| formula | space group | system | expt. | functional | result |
|---|---|---|---|---|---|
| beryllium telluride | F$\bar{4}$3m, no. 216 | (110) facet | - | DFT (r2SCAN) | ionization potential (semilocal DFT) 5.42 eV; electron affinity (semilocal DFT) 3.05 eV |
| Cu2 Ge1 Hg1 S1 Se3 | Cm, no. 8 | - | - | r2SCAN+rVV10 | mean atomic volume 22.0 A^3/atom |
| Ti2NbZn | P4/mmm | (103) surface | - | DFT (r2SCAN) | WF 4.00 eV |
| CeB2C | R-3m | - | - | DFT (r2SCAN) | density ρ 6.06 g cm⁻³; energy relative to competing phases -29 meV per atom; crystal binding energy relative to isolated atoms 6.59 eV per atom; N(E$_{F}$) 0.54 per eV per atom |
| Mn5O8 | C2/m | - | - | r2SCANh | net spin moment 0.00 μB/atom |
| Cs2 H2 O4 Si1 | P$\bar{1}$, no. 2 | - | - | DFT (r2SCAN) | mean atomic volume 16.3 A^3/atom |
| C4 Os1 Sc3 | Immm, no. 71 | (112) facet | - | DFT (r2SCAN) | surface energy γ 1.70 J/m^2 |
| α-LiSiON | - | - | - | DFT (r2SCAN) | ε$_{elec}$ from r2SCAN 3.18 |
| perovskite gadolinium scandate | - | - | - | DFT (r2SCAN) | computed energy gap 4.51 eV |
| diopside (calcium magnesium metasilicate) | C2/c, no. 15 | - | - | DD-RSH-CAM | computed energy gap 9.26 eV |
| MgCu4In | F-43m | - | - | DFT (r2SCAN) | density ρ 7.66 g cm⁻³; energy relative to competing phases -22 meV per atom; crystal binding energy relative to isolated atoms 3.40 eV per atom; N(E$_{F}$) 0.43 per eV per atom |
| Au1 Eu2 Ga4 Pd3 | P4mm, no. 99 | - | - | DFT (r2SCAN) | mean atomic volume 19.7 A^3/atom |
| calcium plumbate | Pbam, no. 55 | - | - | r2SCAN+rVV10 | net spin moment 0.00 μB/atom |
| TiGeO4 | I41md | compare: mixture | - | PBEsol against the same mixture relaxed again | PBEsol decomposition energy ΔE$_{decomp}$ (compound minus competing-phase mixture) 52 meV per atom |
| akdalaite (Al$_{5}$O$_{7}$(OH)) | - | - | - | DFT (r2SCAN) | enthalpy of formation -3.07 eV per atom |
| rock-salt manganese(II) oxide | - | - | volume = 11.02 Å³/atom (diffraction) | hybrid DFT (HSE06) | mean atomic volume 10.8 A^3/atom |